1. As₂In₄NP (R3m), (112̄0) slab, d_slab = 8.1 Å: DFT-r2SCAN ionization potential 5.33 eV
2. AlAs₃Ga₂ (Cmc2₁), (010) slab, d_slab = 10.4 Å: DFT (LDA) ionization potential 5.24 eV
3. K₃P (P6₃/mmc), (0001) slab, d_slab = 5.1 Å: revPBE+D3(BJ) ionization potential 1.93 eV
4. GeTe, film, in (112̄0) orientation,, approx. thickness 8 Å, Cd instead of the outermost Ge: rev-vdW-DF2 ionization potential 5.10 eV
5. ClFLi₂ (P3m1), (112̄0) slab, d_slab = 7.1 Å: DFT-PBE ionization potential 7.28 eV
6. InBi (F-43m), (110) surface, 11.8 Å film: DFT-PBEsol ionization potential 4.13 eV
7. orthorhombic N₂SiZn, (010) slab, d_slab = 15.6 Å: DFT-PBEsol ionization potential 6.12 eV
8. wurtzite CdS (P63mc), (11-20) surface, 4.2 Å film: DFT-PBE ionization potential 6.16 eV [experimental value: CdS (P63mc): ionisation energy = 7.21 eV]
9. S₄Se₂W₃ (Cm), two-dimensional crystal, number of layers: 1: DFT-PBE (remark: doubtful) ionization potential 5.74 eV
10. GaBSb2 (R3m), (11-20) surface, 8.1 Å film: DFT-PBE ionization potential 4.61 eV
11. Pb₃SeSn₂Te₄ (I4mm), (100) slab, d_slab = 8.9 Å: DFT-PBE ionization potential 4.51 eV
12. zincblende GeSi, (110) slab, 7.9 Å film with H-terminated surfaces: WC ionization potential 4.55 eV
13. Hf2ZrSSe5 (Cm), sheet, 2 layers: DFT (LDA) (remark: doubtful) ionization potential 5.80 eV
14. cubic AlN (F4̄3m), (110) slab, d_slab = 13.9 Å: r²SCAN+rVV10 ionization potential 5.82 eV [experimental value: AlN (P63mc): ionisation energy = 9.5 eV (air-exposed epitaxial film, unchanged after sputter and anneal, synchrotron ARUPS)]
15. BrKO₃ (R3m), (112̄0) slab, d_slab = 11.8 Å: DFT-PBEsol ionization potential 6.53 eV
16. Sr2HfTiO6 (I4/m), (100) surface, 5.6 Å film: DFT-PBEsol ionization potential 5.36 eV
17. Al₂S₃ (R3̄c), (101̄1) slab, d_slab = 5.0 Å: r²SCAN+D4 ionization potential 6.50 eV
18. CsF₂Rb (R3̄m), (112̄0) slab, d_slab = 4.2 Å: WC ionization potential 5.15 eV
19. CeO₂ (I4₁/amd), (100) slab, d_slab = 8.5 Å: revPBE+D3(BJ) ionization potential 5.06 eV [experimental value: CeO2 (Fm-3m): ionisation energy = 8.1 eV (film, (100) face, photoelectron spectroscopy)]
20. sphalerite-type CdTe, (110) slab, d_slab = 14.0 Å: HSE06@PBE ionization potential 5.70 eV [experimental value: ionisation energy = 5.78 eV ((110) face, photothreshold)]
21. orthorhombic GeSe, two-dimensional crystal, number of layers: 1: DFT-r2SCAN ionization potential 4.61 eV [experimental value: GeSe (orthorhombic (GeS-type, Pnma)): ionisation energy = 5.47 eV (photoemission)]
22. GeS₂ (P4₂/nmc), two-dimensional crystal, 3-layer: PBE+D3(BJ) ionization potential 5.64 eV
23. Al₂Cl₄CrMnO₄ (Fmm2), two-dimensional crystal, number of layers: 1: vdW-DF-cx (remark: doubtful) ionization potential 6.12 eV
24. InSbSe₃ (R3m), two-dimensional crystal, number of layers: 1: vdW-DF-cx (remark: doubtful) ionization potential 5.40 eV